DFT results

Crystal, Space group, Method, Result, observed
Br6MgPd, "R3, rhombohedral", HSE, calculated bandgap 1.9 eV, -
Cl9Fe2Li7O2, "Immm, orthorhombic", r²SCAN+U+rVV10, cell volume per atom 16 A^3/atom, -
AsMgNa, "P4/nmm, tetragonal", DD-RSH-CAM with spin-orbit coupling, "calculated DD-RSH-CAM direct–fundamental gap difference E_g,dir − E_g 0.00 eV", -
HfK4Se4, "I-42m, tetragonal", HSE, calculated minimum direct band gap 3.46 eV; density 2.43 g/cc, -
BiClMgO2, "P2_1/m, monoclinic", G0W0 with spin-orbit coupling, calculated bandgap 5.3 eV, -
MnO4ScTi, "C2/c, monoclinic", r²SCAN+U, largest local moment 4.07 Bohr magnetons; magnetic polarization J 0.00 T; magnetic energy difference ΔE = E_other − E_FM (lowest-energy other order) -17.9 meV per magnetic atom, -
Th2O2NH, P-4m2, r²SCAN, calculated bandgap 3.1 eV, -
erniggliite (As2S6SnTl2), -, HSE, calculated bandgap 1.7 eV, "band gap = 1.68 eV (powder, diffuse reflectance)"